First-principles data

Crystal, Symmetry, System, lab value, Method, Remark, Result
Tl2H4AsPO8, C2, -, -, DD-r2SCANH, -, calculated electronic band gap 7.05 eV
GaSe, Fm-3m, -, GaSe (P-6m2): formation enthalpy -159 kJ/mol (298 K), r2SCAN-L, -, ΔEf -0.37 eV/atom
Ni, -, -, "longitudinal speed of sound 5.6 km/s (isotropic), transverse speed of sound 3 km/s (approximate), Debye temperature 456 K (calorimetric, low-temperature limit)", SevenNet-l3i5 (machine-learned potential), -, polycrystalline longitudinal sound velocity 6.065 km/s; transverse elastic wave velocity in the polycrystal 3.090 km/s; θD from the mean sound velocity 465.9 K
MoPt4Ni4, I4/mmm, -, -, DFT-HSE06, -, volume 13.2 Å³/atom
TiMoMgC, P63mc, -, -, DFT-r2SCAN, -, ΔEf -0.34 eV/atom
NbW3Se6Te2, P-6m2, "ε_[1-100] = +1.6%, uniaxial", -, r2SCAN+D3(BJ), -, volume 22.1 Å³/atom
Ti3VRu2Si4, Amm2, "ε_[010] = +1.5%, uniaxial", -, DFT-PBEsol, -, N(E) within ~0.2 eV of EF 0.799 states/eV per atom; maximum site-projected spin moment 0.000 μ_B; energy relative to the unstrained structure 2.749 meV per atom; longitudinal stress in uniaxial tension (+) or compression (−) 4.146 GPa
NiAu6, R-3m, -, -, SCAN+rVV10, -, N(E) within ~0.2 eV of EF 0.410 states/eV per atom
As2S3, R-3c, -, As2S3 (P21/c): volume 23.14 Å³/atom (diffraction), DFT-r2SCAN, doubtful: it relaxed to a cell whose proportions differ from the given one's by over 8%, volume 27.5 Å³/atom
LuCrRh6, P4/mmm, -, -, MACE-MPA-0 (machine-learned potential), -, Hill-averaged shear modulus GH 92.40 GPa; Young's modulus E in the Hill approximation 240.6 GPa; second-order elastic constant C11 298.3 GPa; second-order elastic constant C12 159.3 GPa; second-order elastic constant C13 151.3 GPa; second-order elastic constant C33 300.9 GPa
RbZnInCl6, P312, at the lattice parameters of CsZnInCl6, -, evGW0@r2SCAN, -, calculated electronic band gap 6.88 eV
Ta5W3, R32, -, -, DFT-PBEsol, -, calculated electronic band gap 0.00 eV
AgMoP2S6, P2/c, -, -, r2SCAN+rVV10, -, volume 19.9 Å³/atom
CrV2MoO6, R3, -1.6% biaxial strain in the (0001) plane, -, DFT-r2SCAN, doubtful, total magnetic moment per atom 0.10 μB/atom
ordered PbMgS0.5Se1.5, P4mm, -, -, DFT-PBEsol, -, lowest optical phonon frequency at Γ (imaginary shown as negative) 32.39 cm⁻¹
LaGeBi2, P4/mmm, -, -, PET-OMat-S (machine-learned potential), -, volume 28.7 Å³/atom
Mn2FeAl3, P4/mmm, -, -, SOGGA, doubtful: it includes the strain energy of another functional's geometry, ΔEf -0.28 eV/atom
SnTiPtSe6, P-31c, -, -, MS-PBEl, doubtful: it includes the strain energy of another functional's geometry, energy relative to the P312 ordering -0.459 meV per atom
C2Br3N, P21/c, at 1.5 GPa, -, rVV10, doubtful, hole effective mass (harmonic mean over directions) 2.094 m₀
ordered ScGa2Al0.5In0.5O6, C2, "ε_[100] = +1%, uniaxial", -, GLLB-SC, doubtful: the differences between the cells may be largely numerical noise or rounding, conduction-band effective mass 0.40 m₀
Pb2HgSSe2, Cmc21, -, -, SevenNet-l3i5 (machine-learned potential), without LO-TO splitting, maximum zone-center phonon frequency (no LO-TO splitting) 213 cm⁻¹
CsInCdCl6, P312, -, -, DFT-PBEsol, -, volume 33.1 Å³/atom
Y6AsP4Bi, C2/m, "ε_[001] = -0.8%, uniaxial", -, MACE-MPA-0 (machine-learned potential), -, energy relative to the unstrained structure 0.559 meV per atom; longitudinal stress in uniaxial tension (+) or compression (−) -0.911 GPa
Zr3CoBi, P21/m, -, -, DFT-PBEsol, -, volume 20.6 Å³/atom